Simulation summary

Formula	Symmetry	System	Theory	Remark	Result	measured
HfNbTi2O8	Cm	-	DFT-r2SCAN	doubtful	DOS within ~0.4 eV of EF 0.283 states/eV per atom	-
Al3Co3NbTi	P-4m2, tetragonal	-	DFT-PBEsol	-	ρ_calc 6.247 g/cc; mean nearest-neighbour distance 2.606 Å; a 3.685 Å; c lattice constant 7.801 Å; ⟨dNN⟩ (Nb site, 12-fold coordination) 2.683 Å	-
Pb2YKO6	I-42m, tetragonal	-	MACE-MPA-0+D3(BJ) (machine-learned potential)	-	formation enthalpy -1.79 eV per atom	-
YbMn2Sb2	P-3m1	-1% biaxial strain in the (0001) plane	DFT-PBE	doubtful: the average over energy may be far from the value at the Fermi level itself, and can even change the other way	DOS within ~0.2 eV of EF 0.884 states/eV per atom	-
InS	P-6m2, hexagonal	-	PBE+D3(BJ)	-	mean atomic volume 26.2 Å3/atom	InS (Pnnm): volume 23.29 Å³/atom (diffraction)
Tl2CS	R-3m, rhombohedral	lattice fixed to that of In2CS	DFT-PBEsol	-	mean nearest-neighbour distance 2.489 Å; ⟨dNN⟩ (Tl site, 3-fold coordination) 2.418 Å	-
AgCuGa2Se4	I-4	+2% biaxial strain in the (001) plane	DFT-PBE	-	mean atomic volume 24.5 Å3/atom	-
CrHg2O4	-	two-dimensional crystal	DFT-PBE	-	ionization potential 7.60 eV	-